First-principles data

At the DFT-PBE level, strontium zirconate (Imma) (under biaxial strain of -0.8% in the (001) plane) shows an a-axis length of 5.810 angstrom, a b lattice parameter of 8.158 angstrom, a lattice constant c of 5.895 angstrom, a density ρ of 5.392 g/cm^3, a mean NN distance of 2.182 angstrom and a minimum first-shell distance around Zr of 2.096 angstrom. In experiments on unstrained SrZrO3 (Pnma), the density is 5.48 g/cm³. According to DFT-PBE, CePtSi2 (Cmcm) (+1% biaxial strain in the (100) plane) has an a-axis length of 4.233 angstrom, a b lattice parameter of 16.89 angstrom, a lattice constant c of 4.288 angstrom, a density ρ of 8.476 g/cm^3, a mean NN distance of 2.613 angstrom and a minimum first-shell distance around Si of 2.432 angstrom. As measured, CePtSi2 (Cmcm) has a = 4.288, b = 16.718, c = 4.238 Å (diffraction, on the paper's own axes). According to DFT-PBEsol, Nb3AsP2 (Cm) (Cm atomic arrangement with 25% mixed pairs) has an a-axis length of 11.87 angstrom, a b lattice parameter of 3.356 angstrom, a lattice constant c of 10.09 angstrom, a density ρ of 7.161 g/cm^3, a mean NN distance of 2.528 angstrom and a conventional-cell β of 106.4 deg. At the DFT-PBE level, HfZr4Ti3Si8 (Pm) (under biaxial strain of -0.75% in the (001) plane) shows an a-axis length of 6.781 angstrom, a b lattice parameter of 3.713 angstrom, a lattice constant c of 10.46 angstrom, a density ρ of 5.746 g/cm^3, a mean NN distance of 2.547 angstrom and a minimum first-shell distance around Ti of 2.585 angstrom. According to DFT-PBE, CoNiGe2 (Pmc21) (under biaxial strain of +1% in the (100) plane) has an a-axis length of 3.373 angstrom, a b lattice parameter of 6.003 angstrom, a lattice constant c of 5.352 angstrom, a density ρ of 8.056 g/cm^3, a mean NN distance of 2.347 angstrom and a minimum first-shell distance around Ni of 2.354 angstrom. At the DFT-PBE level, TiSiC2 (P3m1) (-1% uniaxial deformation along [0001]) shows an a-axis length of 3.208 angstrom, a lattice constant c of 10.55 angstrom, a density ρ of 3.531 g/cm^3, a mean NN distance of 1.941 angstrom, a minimum first-shell distance around Si of 1.890 angstrom and a maximum first-shell bond length around silicon of 1.945 angstrom. At the DFT-PBE level, CuAu-type NiPt shows an a-axis length of 2.720 angstrom, a lattice constant c of 3.624 angstrom, a density ρ of 15.72 g/cm^3, a mean NN distance of 2.642 angstrom and a shortest interatomic distance involving Pt of 2.642 angstrom. At the rev-vdW-DF2 level, WMo3S2Te6 (Imm2) (-2.25% uniaxial strain along [100]) shows an a-axis length of 3.358 angstrom, a b lattice parameter of 27.82 angstrom, a lattice constant c of 5.981 angstrom, a density ρ of 7.735 g/cm^3, a mean NN distance of 2.617 angstrom and a minimum first-shell distance around S of 2.432 angstrom. According to DFT-PBEsol, LiFeS2O8 (C2/m) has an a-axis length of 7.924 angstrom, a b lattice parameter of 5.196 angstrom, a density ρ of 3.076 g/cm^3, a mean NN distance of 1.553 angstrom, a conventional-cell β of 93.72 deg and a minimum first-shell distance around S of 1.442 angstrom. At the DFT-PBEsol level, Ba3TaTi2O9 (Cmmm) (-1% uniaxial deformation along [001]) shows an a-axis length of 5.687 angstrom, a b lattice parameter of 17.06 angstrom, a lattice constant c of 3.971 angstrom, a density ρ of 7.179 g/cm^3, a mean NN distance of 2.150 angstrom and a minimum first-shell distance around Ti of 1.985 angstrom. According to DFT-PBEsol, KMgLaN2 (P-4m2) (under 3 GPa pressure) has an a-axis length of 4.260 angstrom, a lattice constant c of 6.010 angstrom, a density ρ of 3.508 g/cm^3, a mean NN distance of 2.455 angstrom and an average distance from the La site to its 4 nearest neighbors of 2.327 angstrom. At the PBE+D3(BJ) level, CdI2-type hafnium diselenide (under biaxial strain of -3% in the (0001) plane) shows an a-axis length of 3.604 angstrom, a lattice constant c of 6.135 angstrom, a density ρ of 8.094 g/cm^3, a mean NN distance of 2.649 angstrom, a minimum first-shell distance around Se of 2.649 angstrom and a maximum first-shell bond length around selenium of 2.649 angstrom. Experimentally, unstrained HfSe2 (P-3m1) has a density of 7.46 g/cm³. Experimentally, unstrained HfSe2 (octahedral coordination, P-3m1) has a = 3.748, c = 6.159 Å. According to DFT-r2SCAN, Sr2HfTiO6 (Pmm2) has an a-axis length of 4.026 angstrom, a b lattice parameter of 7.971 angstrom, a lattice constant c of 4.057 angstrom, a density ρ of 6.346 g/cm^3 and a mean NN distance of 2.103 angstrom. According to PBE+D3(BJ), 2H-tungsten diselenide (-3.6% uniaxial deformation along [0001]) has an a-axis length of 3.290 angstrom, a lattice constant c of 12.33 angstrom, a density ρ of 9.823 g/cm^3, a mean NN distance of 2.532 angstrom, a minimum first-shell distance around Se of 2.532 angstrom and a maximum first-shell bond length around selenium of 2.532 angstrom. In the lab, unstrained WSe2 (P63/mmc) shows a density of 9.32 g/cm³. In the lab, unstrained WSe2 (hexagonal, P63/mmc) shows a = 3.29, c = 12.95 Å. At the DFT-PBE level, Cu2OSe (P-4m2) shows an a-axis length of 3.252 angstrom, a lattice constant c of 5.887 angstrom, a density ρ of 5.921 g/cm^3, a mean NN distance of 2.104 angstrom, a minimum first-shell distance around Se of 2.406 angstrom and a maximum first-shell bond length around selenium of 2.406 angstrom. According to DFT-PBEsol, GaAlB2N4 (Cm) (under biaxial strain of +1.2% in the (001) plane) has an a-axis length of 10.64 angstrom, a b lattice parameter of 2.860 angstrom, a lattice constant c of 5.007 angstrom, a density ρ of 4.304 g/cm^3, a mean NN distance of 1.673 angstrom and a minimum first-shell distance around N of 1.515 angstrom.